## LaCrS3 (lanthanum chromium sulfide) (space group Pnma), (010) face, 5.7 Å thick layer
r2SCAN+rVV10 results
magnetization M: 0.6 μB/atom

## Mg3CdTe4 (space group P-4m2), Sb substituting for Te (next to 2 Cd and 2 Mg), 1 in 16
B1WC results
remark: doubtful
calculated maximum gap around the Fermi energy: 1.372 eV
total spin magnetic moment of the cell: 1 μ_B
largest atomic spin magnetic moment: 0.357 μ_B
measured: Mg3CdTe4 (alloy, F-43m): band gap = 2.8 eV (film)

## VNiGe (vanadium nickel germanide) (space group P21/m), (110) face, 11.3 Å thick layer
HSE06 results
N(E) within ~0.2 eV of E_F: 0.480 states/eV per atom

## TaMoSi (space group Ima2)
HISS results
calculated band gap: 0.0 eV

## KTlTe2 (potassium thallium telluride) (space group I4/mcm)
vdW-DF-cx results
average volume per atom: 34 Å³ per atom

## Zr6GaBi2 (space group P-62m)
PET-OMat-S (machine-learned potential) results
remark: without LO-TO splitting
maximum zone-center phonon frequency (no LO-TO splitting): 270 cm^-1

## (10-10)-oriented Ti3Hf3Ge2Si surface (space group P-62m), 18.1 Å thick layer
optB88-vdW results
vacuum work function: 3.9 eV

## MgHfZn2 intermetallic (space group Fm-3m), (110) face, 9.1 Å thick layer
PBEsol results
surface formation energy: 1.4 J m⁻²

## KN2O2SF5 (space group P21/m), selenium substituting for sulfur, sublattice concentration 1/4
GW (G0W0@HSE06) results
calculated maximum gap around the Fermi energy: 6.574 eV
calculated energy of the lowest unoccupied state relative to the highest occupied state: 6.574 eV

## delta-Ni2Al3, scandium substituting for aluminum (6-fold site), sublattice concentration 1/18
mBEEF results
N(E) within ~0.4 eV of E_F: 0.294 states/eV per atom

## Sc2SbSe (space group C2/m)
r2SCAN results
Debye temperature (elastic): 345.8 K

## BaAg2Sn2 intermetallic (space group Fmmm)
HSE06 results
calculated band gap: 0.0 eV